DFT results

With SevenNet-l3i5 (machine-learned potential), we obtain for cubic perovskite BaNbO3 a volume of 14.3 Å³/atom. When it is measured, the volume is 13.18 Å³/atom (diffraction).

With r²SCAN, we obtain for Sc8AsP3Se4 (space group R-3m) a lattice constant a of 7.616 Å, a lattice constant c of 18.95 Å, a density of 4.413 g/cm³ and a mean distance to the nearest neighbour of 2.662 Å.

Calculations on MgIrSn2 (space group Cmcm) (+3% uniaxial strain along [001]) with r²SCAN yield a density of states within about 0.2 eV of the Fermi level of 0.261 states/eV per atom, an energy relative to the unstrained cell of 7.102 meV/atom and a uniaxial stress, positive in tension of 3.904 GPa.

With optB86b-vdW, we obtain for InAl4Sb2As3 (space group I-4m2) an electron effective mass of 0.08 m_e.

With r²SCAN, we obtain for Zr5SnN8 (space group F-43m) a volume of 13.6 Å³/atom.

With r²SCAN-L, we obtain for InGaAl2Sb4 (space group P222) (+2.25% shear strain between [010] and [100]) a density of states within about 0.2 eV of the Fermi level of 0.369 states/eV per atom.

With r²SCAN, we obtain for Ni5S5O3 (space group Cm) a formation energy of -0.49 eV/atom.

Calculations on Mo (space group Fd-3m) with LDA yield a volume of 15.6 Å³/atom. Experiment gives Mo (Im-3m) a volume of 15.58 Å³/atom (diffraction).

With HSE, we obtain for In2GaP3 (space group P-4m2) a volume of 23.8 Å³/atom.

Calculations on VRu3 (space group Imm2) with r²SCAN yield a volume of 13.5 Å³/atom.

Calculations on CsCuBr3 (space group P63/mmc) with r²SCAN yield a calculated band gap of 0.00 eV. Experimentally, CsCuBr3 (orthorhombic, face-sharing octahedral dimers, C2221) has a band gap of 1.8 eV (powder, 300 K, diffuse reflectance UV-Vis).

Calculations on Ta2Nb3Ti2 (space group R-3m) with PET-OMat-S (machine-learned potential) yield an elastic constant C44 of 19.57 GPa, a Poisson's ratio (Hill average) of 0.438, a longitudinal speed of sound in a polycrystal of 4.205 km/s, a transverse speed of sound in a polycrystal of 1.394 km/s and an elastic Debye temperature of 180.5 K.

Calculations on Cs4K2SbP (space group P-6m2) (+1% uniaxial strain along [0001]) with PET-OMAD-S+D3(BJ) (machine-learned potential) yield an energy relative to the unstrained cell of 0.370 meV/atom and a uniaxial stress, positive in tension of 0.278 GPa.

Calculations on Nb (space group Im-3m) (+0.8% biaxial strain in the (110) plane) with HSE yield a calculated band gap of 0.00 eV. Measurements on unstrained Nb (Im-3m) find a band gap of 0 eV (a metal, no gap).

With GGA-PBEsol, we obtain for beta-Pt2Si (+2.25% shear strain between [1-100] and [0001]) a density of states within about 0.2 eV of the Fermi level of 0.203 states/eV per atom, an energy relative to the unstrained cell of 2.283 meV/atom and a shear stress of 2.262 GPa.

With PET-OMAD-S (machine-learned potential), we obtain for CsCuSe (space group P63/mmc) a volume of 27.2 Å³/atom.

Calculations on Li3BiO4 (space group I-43m) with evGW@r²SCAN yield a calculated smallest direct gap of 4.043 eV and a median energy of the optical transitions of 10.39 eV.

Calculations on PuRu2 (space group P63/mmc) with TASK (remark: doubtful) yield a magnetic moment of 1.31 μB/atom.

With RPA@r²SCAN, we obtain for HfFeRhTl (space group F-43m) a formation energy of -0.19 eV/atom.

With r²SCAN, we obtain for Fe3Sn2 (space group R-3m) (at 4.5 GPa) a magnetic moment of 1.35 μB/atom. In experiments on Fe3Sn2 (R-3m), the net moment is 1.26 μB/atom (roughly, at 5 K, by magnetometry, on a single crystal).

Calculations on Mn6BGe2 (space group P-62m) (+0.5% uniaxial strain along [11-20]) with PBEsol+DMFT yield a calculated band gap of 0.00 eV.

With PET-OMAD-S (machine-learned potential), we obtain for Sc2Zr6AsP3 (space group Amm2) a bulk modulus of 123 GPa.

With HSE, we obtain for ScTlS2O8 (space group P-3m1) a lattice constant a of 5.251 Å, a lattice constant c of 8.258 Å, a density of 3.717 g/cm³ and a mean distance to the nearest neighbour of 1.650 Å.

Calculations on CdHg2Zn2Se5 (space group R3m) with M06 yield a calculated band gap of 1.27 eV.